CuGaAsBr [I2$_1$2$_1$2$_1$], shear strain of +2.25% between the [100] and [010] directions; HSE06; theoretical energy band gap: 0.95 eV
Rb$_2$AgInF$_6$ [Fm$\bar{3}$m]; LDA (VWN); theoretical energy band gap: 1.48 eV
Al2PAs [R3m], -2.4% biaxial strain in the (0001) plane; HSE06@PBE; theoretical energy band gap: 1.83 eV
AuScCl4 [C2/m]; PBE+D3(BJ); theoretical energy band gap: 1.06 eV
CdZnSSe [Pmm2], under biaxial strain of +0.75% in the (100) plane; HSE06@PBE; theoretical energy band gap: 1.85 eV; vs measured: Cd0.5Zn0.5S0.5Se0.5 (wurtzite, P63mc): band gap = 2.45 eV (film, 300 K, optical transmission)
sodium monosulfide [P6$_3$/mmc]; HSE06@PBE; theoretical energy band gap: 2.65 eV
ordered Si$_{0.5}$Ge$_{0.5}$ [R$\bar{3}$m], biaxially strained by +1.5% in the (0001) plane, cell otherwise fixed; optB88-vdW; theoretical energy band gap: 0.19 eV; vs measured: Si0.5Ge0.5 (alloy, amorphous): optical gap = 1.43 eV (film, hydrogenated a-Si,Ge:H, about 50 at.% Ge, magnetron sputtered, Tauc plot)
stannic sulfide [P6$_2$22]; HSE06@PBE; theoretical energy band gap: 1.87 eV; vs measured: SnS2 (P-3m1): band gap = 2.28 eV (single crystal, 300 K, indirect, XPS and IPES)